ilmenite-type CoTiO3: calculated and measured properties

### Highest zone-center phonon (calculated without LO-TO splitting)
| source | value | notes |
|---|---|---|
| BLYP | 628 cm⁻¹ | calculated |
| BEEF-vdW | 637 cm⁻¹ | calculated |
| optB86b-vdW | 646 cm⁻¹ | calculated |
| PBE0 | 715 cm⁻¹ | calculated |
| PBEsol | 647 cm⁻¹ | calculated |
| r2SCAN | 679 cm⁻¹ | calculated |
| B3LYP | 698 cm⁻¹ | calculated |
| r²SCAN+D4 | 683 cm⁻¹ | calculated |
| HSE06 | 713 cm⁻¹ | calculated |
| r²SCAN+rVV10 | 684 cm⁻¹ | calculated |
| LDA | 617 cm⁻¹ | calculated |
| MS2 | 671 cm⁻¹ | calculated |
| PBEsol, harmonic, on the crystal relaxed again in that | 647 cm⁻¹ | calculated |
| PBE | 636 cm⁻¹ | calculated |
| expt. | 695 cm⁻¹ | powder, Raman spectroscopy |
| expt. | 693 cm⁻¹ | ilmenite, single crystal, 300 K, polarized Raman scattering |

### Formation energy
| source | value | notes |
|---|---|---|
| revPBE | -1.945 eV/atom | calculated |
| HSE06 | -2.542 eV/atom | calculated |
| LDA | -2.359 eV/atom | calculated |
| r2SCAN | -2.475 eV/atom | calculated |
| r²SCAN+D4 | -2.512 eV/atom | calculated |
| PBE0 | -2.56 eV/atom | calculated |
| PET-OMATPES (a learned potential that was trained on r²SCAN), at its own relaxed structure and not DFT's | -2.423 eV/atom | calculated |
| r²SCAN0 | -2.816 eV/atom | calculated |
| BEEF-vdW | -2.118 eV/atom | calculated |
| PBE | -2.079 eV/atom | calculated |
| PBEsol | -2.136 eV/atom | calculated |
| optB86b-vdW | -2.255 eV/atom | calculated |
| HSEsol | -2.592 eV/atom | calculated |
| rVV10 | -2.296 eV/atom | calculated |
| expt. | -1207.5 kJ/mol, or -2.503 eV/atom | formation enthalpy, trigonal, 298 K |

### Electronic dielectric constant
| source | value | notes |
|---|---|---|
| B3LYP | 5.29 | calculated |
| revPBE | 12.3 | calculated |
| PBE0 | 5.08 | calculated |
| PBE+U | 6.23 | calculated |
| HSE06 | 5.12 | calculated |
| PBEsol+U | 6.6 | calculated |
| r²SCAN+U with independent particles and HSE06's gap, on the r²SCAN+U structure | 5.18 | calculated |
| r²SCAN+U shifted to the HSE06 gap | 5.18 | calculated |
| r²SCAN+U with independent particles and r²SCAN+U's gap, on the r²SCAN+U structure | 5.67 | calculated |
| HSEsol | 5.28 | calculated |
| BLYP | 12.9 | calculated |
| RPBE | 11.2 | calculated |
| r²SCAN+U with independent particles and G0W0's gap, on the r²SCAN+U structure | 5.96 | calculated |
| expt. | 4.08 | ilmenite, single crystal, along c, 300 K, far-infrared reflectivity fit |
| expt. | 5.18 | ilmenite, single crystal, in the basal plane, 300 K, far-infrared reflectivity fit |

### Lattice constant c
| source | value | notes |
|---|---|---|
| LAK | 14.01 Å | calculated |
| r2SCAN | 13.83 Å | calculated |
| r²SCANh | 13.84 Å | calculated |
| PBE | 14 Å | calculated |
| HSEsol | 13.74 Å | calculated |
| PBE0 | 13.89 Å | calculated |
| r²SCAN+D4 | 13.79 Å | calculated |
| LDA | 13.12 Å | calculated |
| MS2 | 13.79 Å | calculated |
| rev-vdW-DF2 | 13.9 Å | calculated |
| HSE06 | 13.9 Å | calculated |
| vdW-DF3-opt2 | 13.88 Å | calculated |
| PBEsol | 13.81 Å | calculated |
| vdW-DF2 | 14.25 Å | calculated |
| expt. | 13.918 Å | ilmenite type, 298 K, X-ray diffraction |

### Longitudinal speed of sound
| source | value | notes |
|---|---|---|
| r²SCAN+U | 7.72 km/s | calculated |
| expt. | 7.37 km/s | ilmenite structure, polycrystal |

### Static dielectric constant
| source | value | notes |
|---|---|---|
| HSE06 | 20.4 | calculated |
| PBE+U | 24.3 | calculated |
| PBE0 | 20.4 | calculated |
| HSEsol | 19.5 | calculated |
| RPBE | 31.4 | calculated |
| r²SCAN+rVV10, with HSE06's ε∞ | 20.1 | calculated |
| r²SCAN+D3, with HSE06's ε∞ | 20.2 | calculated |
| BLYP | 32.4 | calculated |
| B3LYP | 22.3 | calculated |
| r²SCAN, with HSE06's ε∞ | 20.7 | calculated |
| r²SCAN+U, with HSE06's ε∞ | 19.7 | calculated |
| r²SCAN+D4, with HSE06's ε∞ | 20.4 | calculated |
| revPBE | 31.7 | calculated |
| PBEsol+U | 22.8 | calculated |
| expt. | 18.96 | powder, 0 K, capacitance at 1 kHz |